DFT results

Within rev-vdW-DF2, Cr4OS3Cl4 (Pmm2) (on the lattice of Cr4OS3Br4) is found to have a net spin moment of 1.0 μ_B/atom.
RhPt2Ni (P3m1, trigonal) (on the lattice of CoPt2Ni) was studied in DFT (LDA), where its net spin moment equals 0.4 μ_B/atom.
Within PBE+U, CsK2Ni2F9 (P63/mmc) is found to have a net spin moment of 0.4 μ_B/atom.
Ru7Co (Im-3m, cubic) (on the lattice of Fe7Co) was studied in DFT (PBEsol), where its net spin moment equals 0.2 μ_B/atom.
TiVO4 (I41md) (+2.25% biaxial strain in the (001) plane) was studied in DFT (r2SCAN), where its net spin moment equals 0.2 μ_B/atom.
FeCoC2 (Pmc2_1, orthorhombic) (on the lattice of FeCoB2) was studied in DFT (PBE) (remark: doubtful), where its net spin moment equals 0.1 μ_B/atom.
Within vdW-DF-cx, an isolated sheet of Mn2FeO6 (remark: not the ground state) is found to have a net spin moment of 0.9 μ_B/atom.
Within DFT (PBE), Fe2PtB2 (Cmcm, orthorhombic) is found to have a net spin moment of 0.7 μ_B/atom.
Within DFT (PBE), BiRuO3 (Pm-3m, cubic) is found to have a net spin moment of 0.2 μ_B/atom.
Within DFT (PBE), Ni4MnCu3 (I4/mmm, tetragonal) is found to have a net spin moment of 0.6 μ_B/atom.
NiCo3 (Pm-3m, cubic) was studied in DFT (LDA), where its net spin moment equals 1.4 μ_B/atom.
La2FeCoO6 (P-1, triclinic) (+4.5% uniaxial strain along [100]) was studied in PBE+U, where its net spin moment equals 0.7 μ_B/atom.
Ca2MnNiO5 (Ima2, orthorhombic) was studied in DFT (r2SCAN), where its net spin moment equals 0.1 μ_B/atom.
NbW3CrN5 (P3m1, trigonal) (-0.5% biaxial strain in the (0001) plane) was studied in DFT (PBE), where its net spin moment equals 0.1 μ_B/atom.
Co2PdNi4 (R-3m) (+2.4% biaxial strain in the (0001) plane) was studied in DFT (PBE) (remark: doubtful), where its net spin moment equals 0.9 μ_B/atom.
Within rVV10, CaCu5-type LaCo5 (+2% biaxial strain in the (0001) plane) is found to have a net spin moment of 1.1 μ_B/atom. In experiments on unstrained LaCo5 (P6/mmm), the saturation moment per atom is 1.41 μB (4.2 K, magnetization).
Mn3Fe3Ga2 (C2/m, monoclinic) was studied in DFT (r2SCAN), where its net spin moment equals 1.6 μ_B/atom.
Within hybrid DFT (HSE06), BaMnSb2 (I4/mmm, tetragonal) is found to have a net spin moment of 0.0 μ_B/atom.
Within hybrid DFT (HSE06), Tl2DyCuCl6 (Fm-3m, cubic) is found to have a net spin moment of 0.5 μ_B/atom.
Within PBE+U, KNiGaF6 (Imma, orthorhombic) is found to have a net spin moment of 0.0 μ_B/atom.
Within r2SCAN+rVV10, FeScO3 (R32, rhombohedral) (at 4 GPa) is found to have a net spin moment of 0.0 μ_B/atom.
Li2CdFeF7 (Ima2, orthorhombic) was studied in DFT (r2SCAN), where its net spin moment equals 0.0 μ_B/atom.
Co2Pd (Immm) (-1.5% biaxial strain in the (001) plane) was studied in DFT (PBE), where its net spin moment equals 1.3 μ_B/atom.
Li7Mn4CoO12 (C2, monoclinic) (+2% biaxial strain in the (001) plane, other dimensions held) was studied in DFT (LDA) (remark: not the ground state), where its net spin moment equals 0.6 μ_B/atom.
TiBiFe2O6 (R3) was studied in DFT (r2SCAN), where its net spin moment equals 0.0 μ_B/atom.
K3MgCo2F9 (P4/mmm, tetragonal) was studied in DFT (r2SCAN), where its net spin moment equals 0.0 μ_B/atom.
Fe3Ni3O8 (Imm2, orthorhombic) (+1.6% uniaxial strain along [001], other dimensions held) was studied in DFT (PBEsol) (remark: doubtful), where its net spin moment equals 0.4 μ_B/atom.
Within DFT (r2SCAN), Ca3CoIrO6 (C2/c, monoclinic) is found to have a net spin moment of 0.4 μ_B/atom.
ordered Ru3Ge0.5Si0.5 (P4/mmm, tetragonal) was studied in DFT (PBE), where its net spin moment equals 0.1 μ_B/atom.
CdCuMnO4 (Cmcm, orthorhombic) was studied in DFT (r2SCAN), where its net spin moment equals 0.3 μ_B/atom.
Ag3Fe2TaO6 (C2/m, monoclinic) was studied in DFT (r2SCAN), where its net spin moment equals 0.0 μ_B/atom.
RuRhCo2 (Cm, monoclinic) was studied in DFT (PBEsol), where its net spin moment equals 0.8 μ_B/atom.